compound, symmetry, system, theory, remark, result, experimental value
WTiN, P3m1, -, DFT-r2SCAN, -, average volume per atom 12.1 Å³/atom, -
spinel Al2CdS4, Fd-3m, -, DFT (LDA), -, calculated minimum vertical band gap 2.466 eV, "Al2CdS4 (tetragonal, I-4): band gap 4.2 eV (approximate)"
ordered Zr0.5Hf0.5N, P-6m2, -, MACE-MPA-0 (machine-learned potential), -, average volume per atom 12.0 Å³/atom, -
MgPbSe2, R-3m, -, PET-OMat-S (machine-learned potential), -, orientation-averaged phonon thermal conductivity at 300 K 1.189 W/m·K; in-plane (⊥ c) lattice thermal conductivity at 300 K 1.064 W/m·K; phonon thermal conductivity along the c-axis at 300 K 1.438 W/m·K; average lattice thermal conductivity of the isotopically pure crystal at 300 K 1.194 W/m·K, -
ordered Zr0.5Ti1.5N, Amm2, -, DFT-PBEsol, without LO-TO splitting, highest-frequency Γ mode without LO–TO splitting 620 cm^-1, -
NbTaN2, P-3m1, -, DFT-PBEsol, -, mass density 11.80 g/cm³; average distance from each atom to its closest neighbor 2.212 Å; length of lattice vector a 2.900 Å; cell length c 5.832 Å; Nb-site bond length averaged over the 6 nearest neighbours 2.236 Å, -
zincblende CdS, -, +0.75% (110) biaxial strain, HSE06@PBE, -, calculated bandgap energy 1.98 eV, "unstrained CdS (cubic, F-43m): band gap 2.5 eV (298 K)"
wurtzite ZnS, P63mc, -, DFT-PBEsol, -, calculated bandgap energy 2.16 eV, "band gap 3.91 eV (2H, 2 K, gap at Gamma)"
CsCl-type AgLi, Pm-3m, -, DFT-PBEsol, -, length of lattice vector a 3.104 Å; mass density 6.373 g/cm³; average distance from each atom to its closest neighbor 2.688 Å, "a = 3.169 Å (CsCl type), density 5.99 g/cm³ (CsCl type)"
strontiofluorite (SrF2), -, -, DFT-PBE, -, average volume per atom 16.7 Å³/atom, volume 15.54 Å³/atom (diffraction)
fcc Ca, Fm-3m, +2% (111) biaxial strain, DFT-r2SCAN, -, electronic density of states near the Fermi level (within about 0.2 eV) 1.196 states/eV per atom; average v_F 4.762 10⁵ m/s; unscreened plasma frequency along c 4.920 eV; orientationally averaged ρλ figure of merit 12.62 10⁻¹⁶ Ω m²; in-plane ρλ product 13.34 10⁻¹⁶ Ω m²; ρλ figure of merit for c-axis transport 11.40 10⁻¹⁶ Ω m², -
rocksalt CaS, Fm-3m, under uniaxial strain of -1.2% in the [001] direction, GLLB-SC, doubtful, m_e* 0.43 m0, -